First-principles data

Fe2ZnSn4 (R-3m)
functional: PET-OMat-S (machine-learned potential)
remark: not the ground state; without LO-TO splitting
highest Γ-point phonon frequency: 225 cm-1

hcp Cu (P63/mmc), +1.5% biaxial strain in the (0001) plane
functional: DFT (r2SCAN)
remark: without LO-TO splitting
highest Γ-point phonon frequency: 252 cm-1

tetragonal InAlSe2 (I-42d)
functional: SevenNet-0 (machine-learned potential)
remark: without LO-TO splitting
highest Γ-point phonon frequency: 356 cm-1

Pd4CoIr7 (C2)
functional: MACE-MPA-0 (machine-learned potential)
remark: without LO-TO splitting
highest Γ-point phonon frequency: 217 cm-1

FeNi3S4 (P-43m)
functional: DFT (PBEsol)
remark: without LO-TO splitting
highest Γ-point phonon frequency: 405 cm-1

tetragonal Ti2CoNi (I4/mmm)
functional: PET-OMat-S (machine-learned potential)
remark: without LO-TO splitting
highest Γ-point phonon frequency: 293 cm-1

tetragonal Hf5Mn4Co (P4/mmm)
functional: MACE-MPA-0 (machine-learned potential)
remark: without LO-TO splitting
highest Γ-point phonon frequency: 217 cm-1

In6P2AsSb3 (P3m1)
functional: SevenNet-l3i5 (machine-learned potential)
remark: without LO-TO splitting
highest Γ-point phonon frequency: 301 cm-1

tetragonal Cr4TlGa (P4/nmm)
functional: PET-OMat-S (machine-learned potential)
remark: doubtful: it relaxed to a cell whose proportions differ from the given one's by over 8%; without LO-TO splitting
highest Γ-point phonon frequency: 253 cm-1

TiO2 (Fd-3m)
functional: DFT (PBEsol)
remark: without LO-TO splitting
highest Γ-point phonon frequency: 990 cm-1
lab value: TiO2 (rutile, P42/mnm): highest zone-centre phonon = 826 cm⁻¹ (Raman-active B2g mode)

orthorhombic Pd7Cu (Fmmm)
functional: DFT (r2SCAN)
remark: without LO-TO splitting
highest Γ-point phonon frequency: 224 cm-1

Cu2ZnPbS2Se2 (P1)
functional: PET-OMat-S (machine-learned potential)
remark: without LO-TO splitting
highest Γ-point phonon frequency: 290 cm-1

Zr2CoZn (P4/mmm)
functional: DFT (PBEsol)
remark: not the ground state; doubtful; without LO-TO splitting
highest Γ-point phonon frequency: 221 cm-1

triclinic C18H10Cl2 (P-1), at 4 GPa
functional: HSE06+D3(BJ)
remark: without LO-TO splitting
highest Γ-point phonon frequency: 3260 cm-1

triclinic Rb2Sb2TeSe3 (P1)
functional: DFT (PBEsol)
remark: without LO-TO splitting
highest Γ-point phonon frequency: 220 cm-1

Li3PuO4 (I4/mmm)
functional: SevenNet-0 (machine-learned potential)
remark: without LO-TO splitting
highest Γ-point phonon frequency: 670 cm-1

tetragonal NbAl4 (I4/m)
functional: DFT (PBEsol)
remark: without LO-TO splitting
highest Γ-point phonon frequency: 328 cm-1

hexagonal lanthanum oxide, +1% biaxial strain in the (11-20) plane
functional: DFT (PBEsol)
remark: without LO-TO splitting
highest Γ-point phonon frequency: 435 cm-1
lab value: unstrained La2O3 (P-3m1): highest zone-centre phonon = 408 cm⁻¹ (single crystal, Raman spectroscopy)

rhombohedral NaCdBr3 (R-3)
functional: DFT (PBEsol)
remark: without LO-TO splitting
highest Γ-point phonon frequency: 162 cm-1

tetragonal In2SnS (I-42d)
functional: MACE-MPA-0+D3(BJ) (machine-learned potential)
remark: without LO-TO splitting
highest Γ-point phonon frequency: 237 cm-1

orthorhombic Sr3As2 (strontium arsenide) (Fdd2)
functional: DFT (r2SCAN)
remark: without LO-TO splitting
highest Γ-point phonon frequency: 172 cm-1

tetragonal LaAgGe2Al (I-4m2)
functional: DFT (PBEsol)
remark: without LO-TO splitting
highest Γ-point phonon frequency: 251 cm-1

orthorhombic CuCoSnTe4 (Imma)
functional: PET-OMat-S (machine-learned potential)
remark: without LO-TO splitting
highest Γ-point phonon frequency: 217 cm-1

triclinic C6H22Br4N2Sn (P-1), at 1 GPa
functional: rVV10
remark: without LO-TO splitting
highest Γ-point phonon frequency: 3105 cm-1